DFT results

When cubic CdSe (F-43m, No. 216) is calculated with B3LYP, the formation enthalpy is -0.81 eV per atom. When CdSe (P63mc) is measured, the formation enthalpy is -144 kJ/mol (at 298 K, from vapour pressures and emf measurements).